Computed values

The (100) surface of orthorhombic CSi2 (Imm2) (9.7 Å thick) was studied in BLYP, where its conduction band minimum below the vacuum level equals 4.5 eV. Within LDA (VWN), the (100) surface of Ca3Au (Pnma) (7.8 Å film) (remark: doubtful: it includes the strain energy of another functional's geometry) is found to have a specific surface energy of 0.6 J/m². monoclinic GeSi5 (C2/m) was studied in DFT (PBE), where its a-axis length equals 16.99 Å, its b equals 3.898 Å, its c lattice constant equals 7.798 Å, its ρ equals 2.816 g/cm3, its average nearest-neighbor distance equals 2.378 Å and its ∠(a, c) of the conventional cell equals 103.3 degrees. V_Hf^{0} (site 1 of 2) in rhombohedral Hf3TiC4 (R-3m) (32-atom cell, μi = μi(pure element)) was studied in SevenNet-l3i5 (machine-learned potential), where its defect formation energy equals 8.3 eV. Within DFT (PBEsol), trigonal CdZnO2 (P3m1) is found to have an a-axis length of 3.369 Å, a c lattice constant of 5.615 Å, a ρ of 6.311 g/cm3, an average nearest-neighbor distance of 2.013 Å and an average distance d_avg from Cd to the 4 nearest atoms of 2.160 Å. A two-dimensional crystal of 3R-molybdenum diselenide (2L) was studied in PBE+D3(BJ), where its calculated energy band gap equals 1.1 eV. In the lab, MoSe2 (R3m) shows an optical gap of 1.54 eV (nanostructure, 1 layer, photoluminescence). Within MACE-MPA-0 (machine-learned potential), V_O^{0} in orthorhombic AuCuO (Cmme) (24-atom cell, μi = μi(pure element)) (remark: doubtful: it relaxed to a cell whose proportions differ from the given one's by over 8%) is found to have a defect formation energy of 1.1 eV. Within HSE06@PBE, the (001) surface of tetragonal γ-lithium aluminate (7.8 Å thick) is found to have an E_vac − E_VBM of 7.6 eV. CsBa3 (Fm-3m) was studied in PET-OMat-S (machine-learned potential), where its alloy formation energy referenced to the Im-3m phases of barium and cesium equals 144.0 meV/atom. Within PBE+D3(BJ), Fe_Al (site 2 of 4) in rhombohedral Al2SeS (R3m) (6.25% Fe substitution) (remark: doubtful: the moment doesn't fit the electron count, so bands are partly filled on this k-mesh) is found to have a calculated energy gap between occupied and unoccupied states of 0.000 eV. Within r2SCAN meta-GGA, As_Se in tetragonal thorium oxyselenide (P4/nmm) (substituted fraction x = 1/8) is found to have a M_tot per cell of 1 μ_B and a maximum atom-resolved spin moment of 0.436 μ_B. Se_P in orthorhombic In3PAs2 (Pmm2) (substituted fraction x = 1/4) was studied in r2SCAN meta-GGA, where its a-axis length equals 4.291 Å, its b equals 13.00 Å, its c lattice constant equals 6.072 Å, its mean dopant–neighbour distance over the 4 closest atoms equals 2.751 Å and its relative variation of the volume per atom equals 2.503 %. Within HSEsol, double perovskite cesium silver indium bromide (Fm-3m) is found to have a calculated energy gap between occupied and unoccupied states of 1.228 eV. Cu_Zn (site 5 of 5) in triclinic MgZn5O6 (P1) (substituted fraction x = 1/10) was studied in DFT (PBE), where its M_tot per cell equals 1 μ_B and its maximum atom-resolved spin moment equals 0.580 μ_B. The (10-10) surface of hexagonal Ti2Ga (P63/mmc) (3.9 Å thick) was studied in PET-OMat-S (machine-learned potential), where its specific surface energy equals 2.0 J/m². Within WC, a (11-20)-oriented film of Ta2BP (film thickness ~8 Å, plane indexed on the ordered lattice, Al replacing the outermost B atoms) is found to have a calculated energy band gap of 0.0 eV. Within revTPSS, O substituting for C (next to 6 Zr) in Zr3TaAl2C2 (P3m1) (1 in 8) is found to have a density of states within about 0.4 eV of the Fermi energy of 0.357 states/eV per atom. tetragonal silver fluoride (I4/mmm) was studied in DFT (PBEsol), where its mean atomic volume equals 15 Å³/atom. When AgF (Fm-3m) is measured, the volume is 14.89 Å³/atom (diffraction). Sn substituting for Pb in ScPb2TaO6 (Pmm2) (1 in 8) was studied in DFT (PBE) (remark: doubtful: it includes the strain energy of another functional's geometry), where its substitutional energy equals 0.4 eV. The (001) surface of ε-iron monosilicide (P213) (4.5 Å thick) was studied in DFT (PBE) (remark: doubtful), where its conduction band minimum below the vacuum level equals 4.6 eV. Within PET-OMat-S (machine-learned potential), Ru_Si^{0} in orthorhombic Ru2Si (Pnma) (24-atom cell, Ru-rich growth conditions) is found to have a defect formation energy of 0.7 eV. Within DFT (PBE), V_Mn^{0} in Cu3Au-type MnPt3 (32-atom cell, Mn-rich growth conditions) is found to have a defect formation energy of 2.2 eV. V_Ta^{0} in orthorhombic TaWN2 (Pmm2) (32-atom cell, μi = μi(pure element)) was studied in r2SCAN+rVV10 (remark: doubtful: it includes the strain energy of another functional's geometry), where its defect formation energy equals 0.0 eV. The (110) surface of orthorhombic titanium aluminide (Pmmm) (9.5 Å thick) was studied in DFT (PBEsol), where its work function equals 4.4 eV. Within SevenNet-0 (machine-learned potential), BaFe2PAs (I4mm) is found to have a C44 of 25.38 GPa, an isotropic Poisson ratio (VRH) of 0.290, a polycrystalline longitudinal sound velocity of 4.169 km s⁻¹, a polycrystalline transverse sound velocity of 2.266 km s⁻¹ and a Debye temperature ΘD from the average sound velocity of 281.7 K. Within DFT-LDA, V_Ge^{0} (site 4 of 5) in rhombohedral SnSi4Ge5 (R3m) (cell size N_atoms = 30) is found to have a density of states within about 0.4 eV of the Fermi energy of 0.189 states/eV per atom. Within PBE+D3(BJ), the (11-20) surface of hexagonal Sr2AgAuBi2 (P-6m2) (9.8 Å thick) is found to have a conduction band minimum below the vacuum level of 3.5 eV. monoclinic SnSiO4 (P2) was studied in DFT (PBE) (remark: doubtful), where its hole effective mass mh* harmonically averaged over directions equals 5.411 m₀. The (100) surface of VCoCu (I4mm) (7.5 Å film) was studied in MACE-MPA-0 (machine-learned potential), where its specific surface energy equals 2.2 J/m². Cd_Al in trigonal SrAl2Si2 (P-3m1) (substituted fraction x = 1/12) was studied in DFT (PBEsol), where its a-axis length equals 4.188 Å, its c lattice constant equals 7.372 Å, its mean dopant–neighbour distance over the 4 closest atoms equals 2.647 Å and its relative variation of the volume per atom equals 1.070 %. Within DFT (PBEsol), V_Si^{0} in rhombohedral Ge3Si3N8 (R3) (cell size N_atoms = 28) is found to have an avg. 1NN radial relaxation around the defect (+ outward, − inward) of 0.143 Å and a maximum host-atom displacement Δr_max of 0.282 Å. Within r2SCAN+rVV10, V_O^{0} in β-CdH2O2 (30-atom cell, μi = μi(pure element)) is found to have a defect formation energy of 3.7 eV.